Simulation summary

r²SCAN gives Sr_Ba (7-fold site) in Ba3Zn3Ga intermetallic in P-1 (1 out of 12) a unit cell dimension a of 5.118 angstrom, a cell length b of 6.179 angstrom, a lattice parameter c of 15.14 angstrom, an average nearest-neighbor distance at the 7-coordinate dopant site of 3.491 angstrom and an atomic volume change ΔΩ/Ω0 of -0.978 %.
r²SCAN gives In_Zn (next to 4 Ta and 8 Zn) in TaCuZn2 intermetallic in P4mm (1 out of 16) a unit cell dimension a of 2.838 angstrom, a lattice parameter c of 7.182 angstrom, an average nearest-neighbor distance at the 12-coordinate dopant site of 2.850 angstrom and an atomic volume change ΔΩ/Ω0 of 1.897 %.
r²SCAN predicts that Ca2Rh3Al intermetallic in R-3m has a unit cell dimension a of 5.551 angstrom and a lattice parameter c of 11.96 angstrom.
r²SCAN predicts that Zn_Sc in thortveitite (scandium disilicate) in C2/m (1 out of 6) has a unit cell dimension a of 6.487 angstrom, a cell length b of 8.532 angstrom, a lattice parameter c of 4.711 angstrom, an average nearest-neighbor distance at the 6-coordinate dopant site of 2.145 angstrom and an atomic volume change ΔΩ/Ω0 of -0.251 %.
r²SCAN predicts that Fe_Cu in tantalum niobium copper silicide (TaNb4Cu4Si4) in I4/m (1 out of 8) has a unit cell dimension a of 10.17 angstrom, a lattice parameter c of 3.595 angstrom, an average nearest-neighbor distance at the 12-coordinate dopant site of 2.651 angstrom and an atomic volume change ΔΩ/Ω0 of 0.127 %.
r²SCAN predicts that Fe_Cu in chalcopyrite copper gallium telluride (1 out of 8) has a unit cell dimension a of 6.044 angstrom, a lattice parameter c of 12.03 angstrom, an average nearest-neighbor distance at the 4-coordinate dopant site of 2.595 angstrom and an atomic volume change ΔΩ/Ω0 of 0.441 %.
r²SCAN gives Zr_Y (next to 3 Bi, 2 Ga and 10 Y) in Y10Ga3Bi3 intermetallic in P-62m (1 out of 20) a unit cell dimension a of 8.811 angstrom, a lattice parameter c of 6.546 angstrom, an average nearest-neighbor distance at the 15-coordinate dopant site of 3.605 angstrom and an atomic volume change ΔΩ/Ω0 of -1.224 %.
GGA-PBEsol gives Ti_Co in α-cobalt in P63/mmc (6.25% Ti doping) (remark: doubtful) a unit cell dimension a of 2.470 angstrom, a lattice parameter c of 3.998 angstrom, an average nearest-neighbor distance at the 12-coordinate dopant site of 2.503 angstrom and an atomic volume change ΔΩ/Ω0 of 1.884 %.
r²SCAN gives B_Si in cadmium silicon arsenide (CdSiAs2) in P-4m2 (1 out of 8) a unit cell dimension a of 3.893 angstrom, a lattice parameter c of 6.175 angstrom, an average nearest-neighbor distance at the 4-coordinate dopant site of 2.152 angstrom and an atomic volume change ΔΩ/Ω0 of -2.639 %.
r²SCAN gives manganese vanadium zirconium oxide (MnV2ZrO6) in R3 a unit cell dimension a of 5.208 angstrom and a lattice parameter c of 13.99 angstrom.
HSE predicts that Zn on the B site in LiBaBO$_{3}$ in P2$_{1}$/c (12.5% Zn substitution) has a unit cell dimension a of 6.576 angstrom, a cell length b of 7.176 angstrom, a lattice parameter c of 7.496 angstrom, an average nearest-neighbor distance at the 3-coordinate dopant site of 1.794 angstrom and an atomic volume change ΔΩ/Ω0 of 2.780 %.
HSE gives zinc-blende gallium nitride in F-43m a unit cell dimension a of 4.498 angstrom. In experiments on it, a = 4.5 Å (zincblende, 298 K).
GGA-PBEsol predicts that UFe8Al4 intermetallic in I4/mmm (remark: doubtful) has a unit cell dimension a of 8.378 angstrom and a lattice parameter c of 4.698 angstrom.
GGA-PBEsol gives a (101) film of Ti3Mo2Zn (about 9 Å thick ({310} on the underlying cubic axes)) a unit cell dimension a of 3.181 angstrom, a cell length b of 9.628 angstrom, a mean NN distance of 2.574 angstrom and a vertical distance between the top and bottom atoms of 7.554 angstrom.
HSE predicts that CsO4Br in I41/amd has a unit cell dimension a of 5.823 angstrom, a lattice parameter c of 14.92 angstrom, a density of 3.634 g/cm³, a mean NN distance of 1.884 angstrom and a mean Br–neighbor distance (4 nearest neighbors) of 1.615 angstrom. When it is measured, a = 5.751, c = 14.821 Å (diffraction).
r²SCAN predicts that Li_Ga in TaMn2Ga intermetallic in P4/mmm (1 out of 8) has a unit cell dimension a of 4.081 angstrom, a lattice parameter c of 3.319 angstrom, an average nearest-neighbor distance at the 14-coordinate dopant site of 2.797 angstrom and an atomic volume change ΔΩ/Ω0 of 0.700 %.